Computed values

orthorhombic Rh$_3$Ni intermetallic in Pmmm by DFT (PBEsol) => density of states within about 0.4 eV of the Fermi level 1.556 states/eV per atom
Cu2GeS3 in Cmc21 by DFT-LDA => calculated band gap 0.4 eV; vs measured: Cu2GeS3 (Cc): band gap = 1.65 eV (powder, 295 K, quantum-efficiency edge)
tetragonal ordered CaPt$_2$Ga$_{1.5}$Al$_{0.5}$ in P$\bar{4}$m2, neutral native Ca interstitial, periodic cell with 30 atoms by r2SCAN meta-GGA => density of states within about 0.4 eV of the Fermi level 0.381 states/eV per atom
GdSI, Cl substituting for S in a sheet, 1 in 12 by DFT (PBEsol) => lattice constant a 4.205 Å, lattice constant b 5.336 Å, height between the outermost atoms 6.760 Å, mean distance from the doped site to its 4 nearest neighbours 2.852 Å, change in area per atom 0.614 %
rhombohedral Al$_8$C$_3$N$_4$ in R$\bar{3}$m by DFT (PBEsol) => density of states within about 0.4 eV of the Fermi level 0.095 states/eV per atom
tetragonal potassium platinum hydride (K$_2$PtH$_4$) in P4$_2$/mnm, (100) face, 8.3 Å thick film by DFT-LDA => ionization energy 5.0 eV
tetragonal Ti$_2$TaNi intermetallic in P4/mmm, (110) face, 8.4 Å thick film by r2SCAN meta-GGA => mean distance to the nearest neighbour 2.519 Å, distance between the film's outermost nuclei 6.320 Å, shortest distance between two atoms 2.408 Å
Ag2CdSiS3Se in Cm, (010) surface, 11.7 Å film by HISS+SOC => ionization energy 6.8 eV
hexagonal LaHfAu$_2$Ga$_2$ intermetallic in P$\bar{6}$m2, (11$\bar{2}$0) face, 4.4 Å thick film by HSE12s => calculated band gap 0.0 eV
tetragonal scandium zirconium antimonide (Sc$_3$ZrSb$_2$) in P$\bar{4}$m2, neutral Zr-on-Sc antisite (5-fold site), periodic cell with 24 atoms by DFT (PBEsol) => density of states within about 0.4 eV of the Fermi level 0.857 states/eV per atom
hexagonal HfPdSn intermetallic in P6$_3$mc by rMS-RPBEl => density of states within about 0.4 eV of the Fermi level 0.238 states/eV per atom
zinc-blende CdS in F-43m by mBJ => calculated widest gap near the Fermi level 2.599 eV, calculated gap between filled and empty levels 2.599 eV; vs measured: band gap = 2.4 eV (zincblende, 300 K, direct)
orthorhombic FeCoNi$_3$ intermetallic in Cmcm by r2SCAN meta-GGA => energy of formation -0.1 eV/atom
rhombohedral Mg$_4$Ag$_3$Sn intermetallic in R$\bar{3}$m, neutral Sn monovacancy, periodic cell with 32 atoms by DFT-LDA => density of states within about 0.4 eV of the Fermi level 0.297 states/eV per atom
ZnV2O4 in Fd-3m, Cu substituting for V, 1 in 8 by DFT (PBEsol) (remark: not the ground state) => density of states within about 0.4 eV of the Fermi level 0.601 states/eV per atom, spin polarisation near the Fermi level 82.14 %, net spin moment of the cell 11.98 μB, largest spin moment on one atom 1.511 μB
monoclinic zirconium tin sulfide (ZrSnS$_4$) in P2$_1$/m, sheet, 2 ML by optB86b-vdW => ionization energy 6.7 eV
RuTlOCl$_4$, neutral Tl monovacancy in a sheet, periodic cell with 28 atoms by r2SCAN meta-GGA => density of states within about 0.4 eV of the Fermi level 0.459 states/eV per atom
trigonal zirconium titanium niobium nitride (Zr$_2$Ti$_3$NbN$_6$) in P3m1, neutral Nb-on-Zr antisite (site 2 of 2), periodic cell with 48 atoms by HSE06 hybrid DFT (remark: doubtful: the cells may differ in a second way, such as a distortion that only some of them made, so their differences needn't come from the stated change) => density of states within about 0.4 eV of the Fermi level 0.315 states/eV per atom
monoclinic ordered MnP$_{0.25}$Sb$_{0.5}$As$_{0.25}$ in Pm by r2SCAN meta-GGA (remark: doubtful: it relaxed to a cell whose proportions differ from the given one's by over 8%) => density of states within about 0.4 eV of the Fermi level 0.420 states/eV per atom, spin polarisation near the Fermi level 9.13 %, largest spin moment on one atom 3.977 μB, energy of mixing from Mn4PAs3 and Mn4PSb3 in the Pm structure 56.59 meV/atom
rhombohedral lanthanum tin oxide (La$_3$SnO) in R$\bar{3}$m, N at the O position, 1-in-7 replacement by r2SCAN meta-GGA => density of states within about 0.4 eV of the Fermi level 0.850 states/eV per atom
monoclinic Ta$_4$MoSSe$_9$ in Cm, Bi at the Se position (site 9 of 9), 1-in-27 replacement by r²SCAN+D3(BJ) => substitution energy 2.2 eV
cubic ScZrRuIr intermetallic in F$\bar{4}$3m, (110) face, 4.5 Å thick film by r²SCAN+SOC => work function 4.0 eV
tetragonal potassium manganese chloride (KMnCl$_3$) in P4/mbm, (100) face, 10.3 Å thick film by HSE06 hybrid DFT (remark: not the ground state) => electron affinity 2.7 eV
scandium titanium germanide (ScTiGe$_4$), (010) film, thickness ≈ 9 Å, indices referred to the ordered cell by DFT (PBEsol) => density of states within about 0.2 eV of the Fermi level 0.662 states/eV per atom
orthorhombic vanadium oxide (V$_3$O$_7$) in Pmmn, neutral Li interstitial, periodic cell with 40 atoms by r²SCAN+D3(BJ) => net spin moment of the cell 4.999 μB, largest spin moment on one atom 0.693 μB
rhombohedral barium arsenide (Ba$_3$As) in R$\bar{3}$m by HSE12s => calculated band gap 0.0 eV
triclinic lead tin selenide (Pb$_7$SnSe$_8$) in P$\bar{1}$, neutral Pb monovacancy (site 3 of 4), periodic cell with 32 atoms by r2SCAN meta-GGA => mean outward shift of the defect site's first shell of neighbours 0.133 Å, largest shift of a host atom 0.305 Å
orthorhombic CuGe$_2$As$_3$ in Imm2, (100) face, 7.9 Å thick film by DFT (PBEsol) => density of states within about 0.2 eV of the Fermi level 0.331 states/eV per atom
trigonal hafnium titanium selenide (HfTi$_2$Se$_6$) in P$\bar{3}$1m, sheet, 2 ML by r²SCAN+D3(BJ) => mean distance to the nearest neighbour 2.572 Å, height between the outermost atoms 9.176 Å, mean spacing of the layers 6.110 Å
trigonal ZrSiC$_2$ in P3m1 by HSE06 hybrid DFT => calculated widest gap near the Fermi level 1.519 eV, calculated gap between filled and empty levels 1.519 eV
rhombohedral ordered InGa$_{0.5}$Al$_{0.5}$O$_3$ in R$\bar{3}$ by SevenNet-0 (machine-learned potential) => shear modulus (Hill average) 73.18 GPa, Young's modulus (Hill average) 186.5 GPa, elastic constant C11 303.4 GPa, elastic constant C12 135.7 GPa, elastic constant C13 63.02 GPa, elastic constant C33 179.8 GPa
monoclinic ZrSnS$_3$Se in Cm, neutral S monovacancy (site 3 of 3), periodic cell with 36 atoms by HSE06+D3(BJ) => calculated widest gap near the Fermi level 0.510 eV, calculated gap between filled and empty levels 0.000 eV